First-principles data

## NbRh [#51]
TPSS results
average DOS within approximately ±0.2 eV of the Fermi level: 1.016 states/eV per atom
avg. Fermi velocity vF: 4.022 10⁵ m/s

## PtCu3 [Pm-3m]
DFT-LDA results
remark: doubtful
avg. Fermi velocity vF: 5.217 10⁵ m/s

## wurtzite lithium chloride, at 3 GPa
HSE06@PBE results
calculated minimum direct band gap: 7.518 eV
experimental value: LiCl (rock salt, Fm-3m) at ambient pressure: band gap 9.4 eV (mostly low-temperature values)

## antiperovskite Fe₃AlC, -0.75% uniaxial strain along [001]
DFT (PBE) results
net magnetic moment μ: 0.55 μB/atom

## InGaSTe [#31], -1.5% uniaxial strain along [100]
DFT (PBEsol) results
volume: 25.0 Å3/atom

## SiC [P3m1], -2.4% biaxial strain in the (10-10) plane
GW (G0W0@PBEsol) results
calculated band gap: 2.38 eV
experimental value: unstrained SiC (4H, P63mc): band gap 3.23 eV (300 K)

## TaNbO₅ [#6], +3% biaxial strain in the (001) plane
HSE06@PBE results
calculated band gap: 3.32 eV

## Sc₂GaAlO₆ [#187]
DFT (PBEsol) results
electron band mass: 0.54 mₑ

## NbMoRu₂ [#123], +0.75% biaxial strain in the (100) plane
DFT (PBEsol) results
c: 7.434 angstrom
density ρ: 10.79 g/cm^3
mean NN distance: 2.707 angstrom
distance from ruthenium to the closest atom in its first coordination shell: 2.675 angstrom
distance from Ru to its farthest first-shell neighbor: 2.864 angstrom
perpendicular strain ε⊥ along the (100) normal: -0.655 %

## Ta6ZrSiC4 [P-6m2]
MACE-MPA-0 (machine-learned potential) results
compression modulus: 243 GPa

## ZrW₂TiSi₄ [#25]
DFT (PBE) results
average DOS within approximately ±0.2 eV of the Fermi level: 0.428 states/eV per atom

## antifluorite dimagnesium plumbide, +3% uniaxial strain along [001]
PET-OMat-S (machine-learned potential) results
volume: 27.8 Å3/atom
experimental value: unstrained Mg2Pb (Fm-3m): volume 26.38 Å³/atom (293 K, diffraction)

## Sr₂NbTiO₆ [#123], at 3 GPa
PET-OMAD-S (machine-learned potential) results
volume: 12.2 Å3/atom

## Ge₂SSe [#11], +3.6% biaxial strain in the (001) plane
GW (G0W0@PBE) results
calculated band gap: 1.43 eV
experimental value: unstrained Ge2SSe (alloy, Pnma): band gap 1.38 eV (polarised absorption and photoreflectance)

## WMoS₃Se [#156], -4.5% uniaxial strain along [0001]
PBE+D3(BJ) results
remark: without LO-TO splitting
highest-frequency Γ mode without LO–TO splitting: 465 1/cm

## ScAlN₂ [#141]
r2SCAN meta-GGA results
remark: doubtful: it includes the strain energy of another functional's geometry
structural energy difference relative to the P3m1 form: -35.31 meV per atom